DFT results

formula  space group  system  method  remark  result  measured
GeP2  Pa-3  -  DFT-r2SCAN  -  density 4.218 g/cm³; mean distance to the nearest neighbour 2.257 Å; lattice constant a 5.962 Å; mean distance from the Ge site to its 6 nearest neighbours 2.521 Å  -
NbRuSb half-Heusler  -  -1.2% (001) biaxial strain  DFT-r2SCAN  -  volume 19.3 Å³ per atom  -
zinc-blende ZnSe  F-43m  +3% uniaxial strain along [110]  r2SCAN+D3(BJ)  -  energy relative to the unstrained cell 4.698 meV/atom; uniaxial stress, positive in tension 2.383 GPa  -
dysprosium scandium indium oxide (Dy2ScInO)  P4/mmm  -  DFT-HSE06  -  volume 20.5 Å³ per atom  -
K2SeCl4  I4/mmm  -  LDA (VWN)  doubtful  mean electron effective mass 0.80 electron masses  -
Hf-Zr-Cd-Ag compound HfZrCdAg  P4mm  -  DFT-r2SCAN  -  resistivity from phonons at 300 K (in the basal plane) 18.32 μΩ cm; resistivity from phonons at 300 K (along c) 17.90 μΩ cm; electron-phonon coupling constant λ 0.244; electrons' mean free path at 300 K 11.49 nm  -
WMo5  Cmmm  -  SevenNet-l3i5 (machine-learned potential)  without LO-TO splitting  highest zone-center phonon frequency 213 cm⁻¹  -
Mg-Pt-Sn compound MgPt2Sn  I4/mmm  -  r2SCAN+SOC  -  volume 16.8 Å³ per atom  -
RhPTe  P2_13  -  PBEsol+DMFT  -  largest lasting moment of a d shell in the paramagnet 0.000 μB; largest instantaneous moment of a d shell 1.166 μB  -
titanium niobium carbide (TiNb3C4)  Pm-3m  -  DFT (LDA)  -  lowest optical phonon at the zone centre (negative if imaginary) 222.0 cm⁻¹  -
In3GaP3Sb  Cm  -  DFT-PBEsol  -  lowest optical phonon at the zone centre (negative if imaginary) 34.80 cm⁻¹  -
Sc-Ni compound ScNi5  F-43m  +0.8% (111) biaxial strain  PET-OMAD-S (machine-learned potential)  -  energy relative to the unstrained cell 1.572 meV/atom; mean in-plane stress, positive in tension 2.573 GPa  -
Sc-Pd-Cu compound ScPd2Cu  I4/mmm  -  DFT-HSE06  -  volume 15.3 Å³ per atom  -
Mo-W compound Mo3W  Pm-3n  at the lattice parameters of Ta3W  BLYP  doubtful  density of states within about 0.2 eV of the Fermi level 0.586 states/eV per atom  -
Ba2La4SO7  R3m  +4.5% (0001) biaxial strain  DD-RSH-CAM  -  calculated smallest direct gap 5.570 eV  -
InGa2AlAs4  Pmm2  +1.6% biaxial strain in the (001) plane  DFT-r2SCAN  -  volume 24.5 Å³ per atom  -
lithium scandium niobium oxide (LiSc2NbO6)  R3  +3% (0001) biaxial strain  PBEsol0+SOC  without LO-TO splitting  highest zone-center phonon frequency 735 cm⁻¹  -
KSbTe2  R3m  -  DFT-PBEsol  -  volume 34.7 Å³ per atom  -
Rb2PN5  Fmmm  -  DFT-r2SCAN  doubtful  hole mass (harmonic mean over directions) 8.928 m_e  -
ceria (CeO2)  -  -2.4% (001) biaxial strain  DFT-r2SCAN  -  energy relative to the unstrained cell 21.53 meV/atom; mean in-plane stress, positive in tension -10.45 GPa  -
Hf4CuGeC2  P-6m2  -  DFT-PBEsol  doubtful: the average over energy may be far from the value at the Fermi level itself, and can even change the other way  density of states within about 0.2 eV of the Fermi level 0.481 states/eV per atom  -
Mg-Hf-Pt-Zn compound MgHfPtZn  F-43m  pressurized to 10 GPa  PBEsol+SOC  -  volume 15.6 Å³ per atom  -
InB3N4  P-43m  pressurized to 12 GPa  M06-SX  -  calculated band gap 5.10 eV  -
KPd2P2  I4/mmm  -  r2SCAN+SOC  -  calculated band gap 0.00 eV  -
barium ruthenium indium oxide (Ba2RuInO6)  Fm-3m  -  DFT-PBEsol  not the ground state; without LO-TO splitting  highest zone-center phonon frequency 760 cm⁻¹  -
Nb  Fd-3m  -  DFT-HSE06  -  volume 18.5 Å³ per atom  Nb (Im-3m): volume 18.07 Å³/atom (diffraction)
Heusler NbCo2Al  -  -0.8% (001) biaxial strain  DFT-r2SCAN  -  density 7.617 g/cm³; mean distance to the nearest neighbour 2.563 Å; shortest distance from Nb to its first shell of neighbours 2.563 Å; longest distance from Nb to its first shell of neighbours 2.563 Å; strain normal to the (001) plane 0.766 %  -
Ni-In-Sn compound NiInSn  I4/mmm  at the lattice parameters of NiAuSn  DFT (LDA)  -  density of states within about 0.2 eV of the Fermi level 0.333 states/eV per atom  -
Ba2PbSnSe3S  Pm  -  optB86b-vdW  doubtful  hole mass (harmonic mean over directions) 0.397 m_e  -
3R-WS2  R3m  [11-20] axis strained uniaxially by +3.6%  CHGNet 0.3.0+D3(BJ) (machine-learned potential)  -  volume 17.8 Å³ per atom  unstrained WS2 (R3m): volume 17.74 Å³/atom (diffraction)
Y3Ag2AuCu3In3  Imm2  -  PET-MAD-S 1.6 (machine-learned potential)  -  transverse speed of sound in a polycrystal 1.664 km/s; elastic Debye temperature 206.5 K  -
Sb2S3  P21/c  +0.8% biaxial strain in the (010) plane  r2SCAN+D3(BJ)  -  energy relative to the unstrained cell 0.713 meV/atom; mean in-plane stress, positive in tension 0.546 GPa  -